Simulation summary

DFT-PBEsol gives a Va_{Ge}^{0} center (site 7 of 9) in Sn5Ge9Si2 [Cm, no. 8] (48-atom host supercell) a near-Fermi-level density of states (DOS, window half-width ≈ 0.4 eV) of 0.200 states/eV per atom.

DFT-HSE06 gives a film with its surfaces parallel to the (001) planes of CaIn2Ir4Ge4 (approximately 13 Å thick, indexed in the ordered unit cell, with Pb on the outermost Ge sites) a theoretical VBM–CBM gap of 0.0 eV.

MEAM (force field) gives the (100) surface of Fe2Co2Ni [I4mm] (4.9 Å film) a γ_surf of 2.2 J m-2.

DFT-PBEsol gives a Va_{F}^{0} center in LiSrCrF6 [P312, no. 149] (27-atom host supercell) (remark: doubtful: two programs disagree under PBEsol) a highest spin magnetic moment among all atomic sites of 3.463 μB.

r2SCAN+D3(BJ) predicts that a Cd_{i}^{0} center in FrCdCl3 [Pm-3m, no. 221] (40 atoms per supercell, pure elements as reference) (remark: doubtful) has an E_form of 3.6 eV.

DFT-HSE06 predicts that WMnNi2(100) surface [I4/mmm, no. 139] (film thickness 7.1 Å) has a near-Fermi-level density of states (DOS, window half-width ≈ 0.2 eV) of 0.355 states/eV per atom, a spin polarization ratio near the Fermi energy of -35.65 % and a highest spin magnetic moment among all atomic sites of 4.358 μB.

SOGGA predicts that Ru2PtNi(11-20) surface [R3m, no. 160] (film thickness 8.0 Å) has an electron work function of 4.7 eV.

DFT-HSE06 predicts that Sc3TaNb2C6 [C2/m, no. 12] has a near-Fermi-level density of states (DOS, window half-width ≈ 0.4 eV) of 0.110 states/eV per atom.

DFT-PBEsol gives Hg3Zn2SeTe4(010) surface [Imm2, no. 44] (film thickness 6.6 Å) an ionization energy of 4.9 eV.

HISS+SOC gives a (010) slab of cesium tin fluoride (CsSnF3) [Pnma, no. 62] (film thickness 9.0 Å) a theoretical smallest valence-to-conduction band gap at the same k-point of 5.281 eV.

DFT (LDA) gives a Cd_{Cr} center in MgMnCr4Se8 [I-4m2, no. 119] (1/8 substitution) a theoretical HOMO-LUMO energy gap ΔEHL of 0.000 eV.

DFT-r2SCAN predicts that Ta7VCr2Rh2 [Cm] has a D_calc of 14.20 g/cm^3, an average distance from each atom to its closest neighbor of 2.692 Å, an a of 8.870 Å, a length of lattice vector b of 8.838 Å, a lattice parameter c of 5.337 Å and a conventional unit-cell parameter β of 114.5 deg.

DFT-r2SCAN gives a Br_{S} center in Sc3Te2S2 [P-1, no. 2] (1/10 substitution) a substitution energy of 1.3 eV.

As measured, Fe2O3 (R-3c) has a formation enthalpy of -824.2 kJ/mol, or -1.708 eV/atom (haematite, 298.15 K). AM05 gives α-Fe2O3 [R-3c] (remark: doubtful: it includes the strain energy of another functional's geometry) a ΔEf of -1.1 eV/atom.

HISS gives InGa4P2As3(100) surface [I-4m2, no. 119] (film thickness 6.0 Å) an ionization energy of 5.7 eV.

BEEF-vdW predicts that K2IrO4 [C2/m, no. 12] has a near-Fermi-level density of states (DOS, window half-width ≈ 0.2 eV) of 0.548 states/eV per atom, a spin polarization ratio near the Fermi energy of 97.53 % and a highest spin magnetic moment among all atomic sites of 0.485 μB.

r2SCANh predicts that a S_{Br} center in potassium tetrabromoplatinate(II) (K2PtBr4) [P4/mmm, no. 123] (1/16 substitution) has a theoretical largest eigenvalue gap in the neighborhood of the Fermi level of 1.403 eV, a theoretical HOMO-LUMO energy gap ΔEHL of 1.403 eV and a total spin magnetic moment of the cell of 1 μB.

TM predicts that CoAg2Al2 [I4mm, no. 107] has a near-Fermi-level density of states (DOS, window half-width ≈ 0.4 eV) of 0.442 states/eV per atom, a spin polarization ratio near the Fermi energy of -15.34 % and a highest spin magnetic moment among all atomic sites of 0.860 μB.

DFT-PBEsol gives Ir3Co(11-20) surface [R-3m, no. 166] (film thickness 8.0 Å) an average distance from each atom to its closest neighbor of 2.520 Å, a slab thickness between the outermost nuclei of 6.492 Å and a minimum interatomic distance of 2.421 Å.

DFT-r2SCAN predicts that W2Mo(110) surface [I4/mmm, no. 139] (film thickness 11.1 Å) has a theoretical VBM–CBM gap of 0.0 eV.

DFT-r2SCAN gives Cs2ThI6(0001) surface [P-3m1, no. 164] (film thickness 13.7 Å) a γ_surf of 0.0 J m-2.

DD-RSH-CAM gives Rb2MnCl5Br [I4mm, no. 107] (remark: doubtful) a theoretical largest eigenvalue gap in the neighborhood of the Fermi level of 3.447 eV.

MACE-MPA-0 (machine-learned potential) predicts that Ba2CaRuO6 [Fm-3m, no. 225] (remark: not the ground state) has an isotropic aggregate VP of 5.636 km/s, a vt (polycrystal) of 3.072 km/s and a Debye temperature from elastic constants of 413.5 K.

Experimentally, bulk BaCrO4 (Pnma) has a band gap of 2.63 eV (powder, UV-visible diffuse reflectance). DFT-HSE06 predicts that a (001) slab of barium chromate (BaCrO4) [Cmcm, no. 63] (film thickness 11.9 Å) has a theoretical smallest valence-to-conduction band gap at the same k-point of 4.046 eV.

As measured, undoped Zn0.5Mg0.5Ga2O4 (alloy, spinel, Fd-3m) has a band gap of 4.75 eV (single crystal). optB88-vdW predicts that a Zn_{Mg}^{0} center in MgZnGa4O8 [R3m, no. 160] (56-atom host supercell) has a theoretical largest eigenvalue gap in the neighborhood of the Fermi level of 1.900 eV and a theoretical HOMO-LUMO energy gap ΔEHL of 1.900 eV.

DFT-PBEsol gives Ca substituting for Li in ferroelectric LiTaO3 [R3c] (1 in 8) (remark: doubtful) a substitution energy of -0.6 eV.

DFT-r2SCAN predicts that Y4Ag [I4/mmm, no. 139] has a near-Fermi-level density of states (DOS, window half-width ≈ 0.2 eV) of 1.426 states/eV per atom.

HISS gives RhTeBr [R3m, no. 160] a conduction-band effective mass of 0.51 mₑ.

HISS predicts that MgHf2C(11-20) surface [R3m, no. 160] (film thickness 4.9 Å) has a near-Fermi-level density of states (DOS, window half-width ≈ 0.2 eV) of 0.782 states/eV per atom.

DFT-PBEsol gives InGaAl4P6 [P1] a static dielectric constant of 11.

EV93 gives Hf3Zr3AuSb2(10-10) surface [P-62m, no. 189] (film thickness 6.7 Å) an electron work function of 3.5 eV.

mBEEF predicts that ZrNbSb(001) surface [I4/mmm, no. 139] (film thickness 22.3 Å) has a near-Fermi-level density of states (DOS, window half-width ≈ 0.2 eV) of 0.658 states/eV per atom.